Computed values

At the a Pourbaix diagram (r2SCAN, with tabulated energies of ions and oxides) level, Th$_3$PaO$_8$ in R$\bar{3}$m (pH: 7) shows an energy above the Pourbaix hull at pH = 7 and E = 1.23 V of 0.13 eV per atom, an atomic fraction lost to dissolution or gas evolution at pH 7 and 1.23 V (excluding O and H) of 0.0 % and a volume ratio of oxygen-containing solid products to the parent phase at pH 7 and 1.23 V of 1.1.

According to a Pourbaix diagram (r2SCAN, with tabulated energies of ions and oxides), Ni$_3$SnP$_6$ in C2/c (pH: 7) has an energy above the Pourbaix hull at pH = 7 and E = 1.23 V of 6.21 eV per atom, an atomic fraction lost to dissolution or gas evolution at pH 7 and 1.23 V (excluding O and H) of 90 % and a volume ratio of oxygen-containing solid products to the parent phase at pH 7 and 1.23 V of 0.2.

According to a Pourbaix diagram (r2SCAN, with tabulated energies of ions and oxides), scheelite lanthanum orthoniobate (pH: 7) has an energy above the Pourbaix hull at pH = 7 and E = 1.23 V of 0.00 eV per atom, an atomic fraction lost to dissolution or gas evolution at pH 7 and 1.23 V (excluding O and H) of 0.0 % and a volume ratio of oxygen-containing solid products to the parent phase at pH 7 and 1.23 V of 0.0.

According to a Pourbaix diagram (r2SCAN+U+rVV10, with tabulated energies of ions and oxides), Fe$_5$Cl$_{12}$ in P2/m (pH: 7) has an energy above the Pourbaix hull at pH = 7 and E = 1.23 V of 0.79 eV per atom, an atomic fraction lost to dissolution or gas evolution at pH 7 and 1.23 V (excluding O and H) of 71 % and a volume ratio of oxygen-containing solid products to the parent phase at pH 7 and 1.23 V of 0.3.

According to a Pourbaix diagram (r2SCAN, with tabulated energies of ions and oxides), Ce3Y4O12 in R3 (pH: 7) has an energy above the Pourbaix hull at pH = 7 and E = 1.23 V of 0.13 eV per atom, an atomic fraction lost to dissolution or gas evolution at pH 7 and 1.23 V (excluding O and H) of 57 % and a volume ratio of oxygen-containing solid products to the parent phase at pH 7 and 1.23 V of 0.4.

At the a Pourbaix diagram (r2SCAN, with tabulated energies of ions and oxides) level, K$_4$CuNiS$_4$ in P$\bar{1}$ (pH: 7) shows an energy above the Pourbaix hull at pH = 7 and E = 1.23 V of 3.61 eV per atom, an atomic fraction lost to dissolution or gas evolution at pH 7 and 1.23 V (excluding O and H) of 90 % and a volume ratio of oxygen-containing solid products to the parent phase at pH 7 and 1.23 V of 0.1.

According to a Pourbaix diagram (r2SCAN+U, with tabulated energies of ions and oxides), CoCrO(AsO4) in C2/c (pH: 7) has an energy above the Pourbaix hull at pH = 7 and E = 1.23 V of 0.19 eV per atom, an atomic fraction lost to dissolution or gas evolution at pH 7 and 1.23 V (excluding O and H) of 67 % and a volume ratio of oxygen-containing solid products to the parent phase at pH 7 and 1.23 V of 0.3.

According to a Pourbaix diagram (r2SCAN+U, with tabulated energies of ions and oxides), Cs$_2$TlNiO$_4$ in Cmc2$_1$ (pH: 7) has an energy above the Pourbaix hull at pH = 7 and E = 1.23 V of 0.51 eV per atom, an atomic fraction lost to dissolution or gas evolution at pH 7 and 1.23 V (excluding O and H) of 75 % and a volume ratio of oxygen-containing solid products to the parent phase at pH 7 and 1.23 V of 0.2.